With r²SCAN, we obtain for Ta2RuN3 [P3] a volume per atom of 11.3 Å³ per atom.
With PBEsol, we obtain for Li2ZrWO6 [R3] a volume per atom of 10.7 Å³ per atom.
With PBE, we obtain for Al₅Ta₃ [Pmmm, No. 47] ((001) biaxial strain, ε = +1%) a volume per atom of 16.6 Å³ per atom.
With PBE, we obtain for SnNi₂LaSi [I4mm, No. 107] a volume per atom of 18.7 Å³ per atom.
With SevenNet-l3i5 (machine-learned potential), we obtain for CoSbO₄ [I-4m2, No. 119] ((100) biaxial strain, ε = +1.6%) a volume per atom of 12.6 Å³ per atom.
Calculations on MoWN₂ [Cc, No. 9] ((001) biaxial strain, ε = -2%) with PBEsol yield a volume per atom of 9.7 Å³ per atom.
With SevenNet-0 (machine-learned potential), we obtain for NiCuCoRh [Pmm2, No. 25] (Pmm2-type order, 50% pairs of dissimilar atoms) a volume per atom of 12.1 Å³ per atom.
With PET-OMat-S (machine-learned potential), we obtain for manganese sulfide [I-4m2, No. 119] ((001) biaxial strain, ε = -1.5%) a volume per atom of 22.4 Å³ per atom. In experiments on unstrained MnS (F-43m), the volume is 21.95 Å³/atom (diffraction).
Calculations on In3GaSe4 [I422] (+1.2% biaxial strain in the (110) plane) with PET-MAD-S 1.6 (machine-learned potential) yield a volume per atom of 27.6 Å³ per atom.
Calculations on ZnMgO₂ [P3m1, No. 156] ((0001) biaxial strain, ε = -1%) with PET-MAD-S 1.6 (machine-learned potential) yield a volume per atom of 11.7 Å³ per atom.
Calculations on PtNbSe₄ [P2/m, No. 10] with PBE+D3(BJ) yield a volume per atom of 21.4 Å³ per atom.
With r²SCAN, we obtain for ZrTiBa₂O₆ [P4/mmm, No. 123] (+1% uniaxial deformation along [100]) a volume per atom of 13.9 Å³ per atom.